Task: estimate the HSE06@PBE result for a sheet of WSSe (space group P-3m1) (1 layer) (remark: doubtful).
Answer: E_vac − E_VBM 5.93 eV

Q: What does PBE give for the (110) surface of SiO2 (space group I-4) (6.3 Å film)?
A: The E_vac − E_VBM is 8.13 eV.
Experiment gives SiO2 (amorphous) an ionisation energy of 9.4 eV.

Q: What does HSE03 give for the zincblende AlN (110) surface (4.7 Å slab)?
A: The E_vac − E_VBM is 5.84 eV.
Measurements on AlN (P63mc) find an ionisation energy of 9.5 eV (air-exposed epitaxial film, unchanged after sputter and anneal, synchrotron ARUPS).

Task: estimate the PBEsol result for the tetragonal Sr2HfZrO6 (100) surface (space group I4/m) (8.6 Å slab).
Answer: E_vac − E_VBM 5.92 eV

Q: What does PW91 give for the (001) surface of Ag2CO3 (space group P21/m) (5.0 Å film)?
A: The E_vac − E_VBM is 5.81 eV.

Task: estimate the PBEsol+D3(BJ) result for the rhombohedral ZnS (11-20) surface (space group R3m) (7.7 Å slab).
Answer: E_vac − E_VBM 6.09 eV
When ZnS (phase not stated) is measured, the ionisation energy is 7.6 eV.

Task: estimate the HSEsol result for the (001) surface of TiGe2O6 (space group C2) (17.3 Å film).
Answer: E_vac − E_VBM 9.64 eV

Task: estimate the PBEsol result for the (11-20) surface of Rb4PtPdC4 (space group P-3m1) (8.0 Å film).
Answer: E_vac − E_VBM 2.59 eV

Task: estimate the rev-vdW-DF2 result for a freestanding sheet of alpha-PtO2 (space group P-3m1) (4L).
Answer: E_vac − E_VBM 7.19 eV

Q: What does PBE give for the monoclinic YNbO4 (001) surface (space group P2/c) (10.5 Å slab)?
A: The E_vac − E_VBM is 7.24 eV.

Q: What does PBEsol give for the trigonal CuInSSe (11-20) surface (space group P3m1) (8.0 Å slab)?
A: The E_vac − E_VBM is 5.13 eV.

Q: What does r²SCAN give for the rhombohedral PbMgSe2 (11-20) surface (space group R-3m) (4.1 Å slab)?
A: The E_vac − E_VBM is 5.49 eV.

Q: What does r2SCAN+rVV10 give for the tetragonal Pb4SnS3Te2 (010) surface (space group I4mm) (6.2 Å slab)?
A: The E_vac − E_VBM is 3.88 eV.

Task: estimate the SCAN result for the orthorhombic BeCd2SSe2 (010) surface (space group Imm2) (12.3 Å slab).
Answer: E_vac − E_VBM 5.68 eV

Task: estimate the HSEsol result for the (100) surface of CdHgTe2 (space group Pmn21) (6.9 Å film).
Answer: E_vac − E_VBM 5.81 eV

Q: What does PBE give for the orthorhombic TiWO5 (100) surface (space group Pmn2_1) (5.7 Å slab)?
A: The E_vac − E_VBM is 6.75 eV.

Task: estimate the r2SCAN+rVV10 result for the rhombohedral Al4P2AsSb (11-20) surface (space group R3m) (10.0 Å slab).
Answer: E_vac − E_VBM 5.20 eV

Q: What does PBE give for the trigonal TiNbCN (11-20) surface (space group P3m1) (8.9 Å slab)?
A: The E_vac − E_VBM is 3.58 eV.

Q: What does r²SCAN give for a sheet of Pt4Se7Te (remark: doubtful)?
A: The E_vac − E_VBM is 5.80 eV.

Q: What does PBE give for the orthorhombic In3PAsSb (010) surface (space group Imm2) (8.7 Å slab)?
A: The E_vac − E_VBM is 4.70 eV.

Task: estimate the LDA result for a freestanding sheet of AlBN2.
Answer: E_vac − E_VBM 5.49 eV

Q: What does PBEsol give for the (100) surface of ZrSiO4 (space group I-4m2) (3.7 Å film)?
A: The E_vac − E_VBM is 7.37 eV.

Task: estimate the r²SCAN result for the monoclinic Mg5CdO6 (100) surface (space group C2/m) (9.2 Å slab).
Answer: E_vac − E_VBM 4.59 eV

Task: estimate the HSE06@PBE result for the zincblende GaP (110) surface (17.3 Å slab).
Answer: E_vac − E_VBM 5.74 eV
When it is measured, the ionisation energy is 6.01 eV ((110) face).

Task: estimate the PBE result for the cubic K2PdCl6 (111) surface (space group Fm-3m) (23.0 Å slab).
Answer: E_vac − E_VBM 6.85 eV

Task: estimate the LDA result for the orthorhombic Ga3AsSb2 (010) surface (space group Imm2) (19.3 Å slab).
Answer: E_vac − E_VBM 4.75 eV

Task: estimate the PBEsol result for a freestanding sheet of orthorhombic Mo2SSe3 (space group Pmn2_1) (2L) (remark: doubtful).
Answer: E_vac − E_VBM 5.42 eV

Task: estimate the LDA result for the (010) surface of In2BrI (space group Amm2) (4.6 Å film).
Answer: E_vac − E_VBM 5.45 eV

Q: What does r²SCAN give for the hexagonal InN (11-20) surface (10.7 Å slab)?
A: The E_vac − E_VBM is 5.42 eV.

Task: estimate the LDA result for the trigonal InGaBAs3 (11-20) surface (space group P3m1) (7.9 Å slab).
Answer: E_vac − E_VBM 4.99 eV

Task: estimate the rev-vdW-DF2 result for the orthorhombic In3GaAlP5 (010) surface (space group Imm2) (4.0 Å slab).
Answer: E_vac − E_VBM 5.61 eV

Task: estimate the PBE+D3(BJ) result for a freestanding sheet of trigonal MoSeTe (space group P-3m1) (2L).
Answer: E_vac − E_VBM 5.38 eV